Formula, Space group, System, Method, Remark, Result, experimental value
Si2Ge3, Imma, -, HSE, doubtful: it includes the strain energy of another functional's geometry, formation energy 0.02 eV/atom, -
Ta4NbVN6, P-6, -, GGA-PBEsol, -, bulk modulus 314 GPa, -
CrPb2, I4/mmm, -, r2SCAN+SOC, not the ground state, "density of states within about 0.2 eV of the Fermi level 0.584 states/eV per atom; largest spin moment on one atom 4.016 μB; largest orbital moment on one atom, in size 0.011 μB", -
NaBeP, P4/nmm, -, r2SCAN-L, -, calculated band gap 1.94 eV, -
MgRuO4, Pnc2, (001) in-plane biaxial strain of +0.8%, r²SCAN, -, longest distance from Mg to its first shell of neighbours 2.099 Å; strain normal to the (001) plane -0.877 %, -
Pb2O3, P2_1/c, -, r²SCAN, without LO-TO splitting, highest zone-center phonon frequency 565 cm-1, -
ZrN, P-62m, -, SevenNet-0 (machine-learned potential), -, formation energy -1.42 eV/atom, ZrN (Fm-3m): formation enthalpy = -365.5 kJ/mol (298 K)
LuCuO2, P6_3/mmc, (10-10) in-plane biaxial strain of -1.5%, MS0, -, "energy relative to the unstrained cell 7.958 meV/atom; mean in-plane stress, positive in tension -4.196 GPa", -
Ta6ZnGa2Al3, C2, -, r²SCAN, -, volume 16.3 Å³/atom, -
Sr2NbO4, I4/mmm, at 10 GPa, MACE-MPA-0 (machine-learned potential), without LO-TO splitting, highest zone-center phonon frequency 670 cm-1, -
Cs2AuH5, I4mm, -, MS2, -, volume 23.1 Å³/atom, -
RuGe, Pm-3m, -, r²SCAN, -, calculated band gap 0.00 eV, "RuGe (B20 cubic, P213): band gap = 0.15 eV (ceramic, electrical resistivity)"
Zr4WCr, P4/mmm, -, LAK, -, density of states within about 0.2 eV of the Fermi level 1.062 states/eV per atom; spin polarisation near the Fermi level 14.33 %; largest spin moment on one atom 3.377 μB, -
Al2HfO5, Cmcm, -, GGA-PBEsol, -, mean electronic relative permittivity 3.557; long-wavelength refractive index (mean over directions) 1.886, -
CuAuZnGeSe4, I-4, -, PBEsol+D3(BJ), doubtful: it includes the strain energy of another functional's geometry, formation energy -0.17 eV/atom, -
KNaSnF6, P312, -, r²SCAN, -, mean electron effective mass 0.73 m_e, -
Au2AgCuIn2, C2, -, HSE, doubtful: it includes the strain energy of another functional's geometry, formation energy -0.10 eV/atom, -
Ag2CdGeSe3Te, Cm, -, GGA-PBEsol, -, shear modulus (Hill average) 14.47 GPa; Young's modulus (Hill average) 39.64 GPa; Poisson's ratio (Hill average) 0.369; longitudinal speed of sound in a polycrystal 3.444 km/s; transverse speed of sound in a polycrystal 1.567 km/s; elastic Debye temperature 175.4 K, -
Sn3C5, P-43m, -, LDA, -, volume 12.4 Å³/atom, -
YCuGe, P6_3mc, -, r²SCAN, doubtful, elastic constant C33 114.5 GPa; elastic constant C44 59.47 GPa; Poisson's ratio (Hill average) 0.240; longitudinal speed of sound in a polycrystal 5.216 km/s; transverse speed of sound in a polycrystal 3.052 km/s; elastic Debye temperature 376.8 K, -
MgZrNi2, Fm-3m, +0.75% shear strain between [001] and [110], vdW-DF2, -, density of states within about 0.2 eV of the Fermi level 0.743 states/eV per atom; mean Fermi velocity 4.398 10⁵ m/s; energy relative to the unstrained cell 0.184 meV/atom; shear stress 0.456 GPa, -
chalcopyrite ZnSiN2, -, (001) in-plane biaxial strain of +0.5%, HSE, -, calculated band gap 4.56 eV, -
Cd2MgS2Te, Imm2, -, GGA-PBEsol, doubtful, hole mass (harmonic mean over directions) 0.327 m_e, -
Na2Ag2ThS4, C2/m, -, mTASK, -, calculated smallest direct gap 3.104 eV, -
Ruddlesden-Popper Ba2ZrO4, -, (001) in-plane biaxial strain of -1.5%, GGA-PBEsol, -, calculated band gap 3.14 eV, -
BeZn2STe2, P6_3mc, "(11-20) in-plane biaxial strain of +3%, no out-of-plane cell relaxation", HSE12s, -, calculated band gap 1.28 eV, -
Cu2CdSnS2Te2, Fmm2, -, v2-sregTM, -, density of states within about 0.2 eV of the Fermi level 0.048 states/eV per atom, -
Y4MgAg, P4/mmm, -, AM05, -, volume 27.2 Å³/atom, -
Li3CeBi2, P-3m1, (10-10) in-plane biaxial strain of -0.75%, r²SCAN, -, "largest spin moment on one atom 1.053 μB; energy relative to the unstrained cell 0.737 meV/atom; mean in-plane stress, positive in tension -0.658 GPa", -
Zr2Cu2Ag2InAl, P-4m2, -, optB88-vdW, -, density of states within about 0.2 eV of the Fermi level 0.364 states/eV per atom, -
FeAsTe, P21/c, -, LAK, -, calculated band gap 1.04 eV, -
VTa2N3, R32, -, PBEsol+DMFT, -, largest lasting moment of a d shell in the paramagnet 0.062 μB; largest instantaneous moment of a d shell 1.642 μB; mass enhancement of the quasiparticles 1.121, -